Calculated properties

W2PtNi [Pmm2]; PBEsol+DMFT; largest local d moment surviving at long times in the paramagnet 0.091 Bohr magnetons; largest instantaneous d-shell magnetic moment 1.054 Bohr magnetons; effective mass enhancement 1.135
ordered BeCdZn0.5Hg0.5S3 [Cm], [100], [010] shear strain component = +1.5%; DFT-r2SCAN; computed band gap 1.75 eV
Y2VPO8 [I-4m2]; DFT-PBEsol; effective mass of electrons 1.75 m_0
TiNi5Al4 [P4/mmm], keeping the ScNi5Al4 lattice; DFT-HSE06; electronic DOS in a window of about ±0.2 eV centered on the Fermi energy 0.397 states/eV per atom
HgZnSn2Sb4 [I-4], at 4.5 GPa; DFT-PBEsol; min. optical phonon freq. at Γ (imag. as negative) 11.63 cm⁻¹
CuBiO4 [I-4]; DFT-PBEsol (remark: doubtful: the gap is so narrow that the bands may be inverted); effective mass of electrons 0.55 m_0
stannous chloride [P2_1/m]; DFT-r2SCAN; ε(0) 30.1
Au2Pd3In [P-6m2]; DFT (LDA); volume per atom 16.2 Å^3/atom
rhombohedral tungsten disulfide, under biaxial strain of +1.5% in the (0001) plane; GFN1-xTB (tight binding) (remark: doubtful: it relaxed to a cell whose proportions differ from the given one's by over 8%); volume per atom 17.4 Å^3/atom [expt.: unstrained WS2 (R3m): volume 17.74 Å³/atom (diffraction)]
AuIn2Sn [I-4m2]; mBEEF (remark: doubtful: it includes the strain energy of another functional's geometry); formation energy 0.02 eV per atom
NbMo7 [P4/mmm]; DFT-PBEsol; single-crystal elastic constant C33 472.5 GPa; single-crystal elastic constant C44 93.10 GPa; Voigt-Reuss-Hill Poisson ratio ν_VRH 0.314; polycrystalline longitudinal sound velocity 6.413 km s⁻¹; polycrystalline transverse sound velocity 3.343 km s⁻¹; Debye temperature ΘD from the average sound velocity 446.0 K
TaRuCoAl [P4mm]; PET-OMat-S (machine-learned potential) (remark: without LO-TO splitting); highest-frequency Γ mode without LO–TO splitting 358 cm⁻¹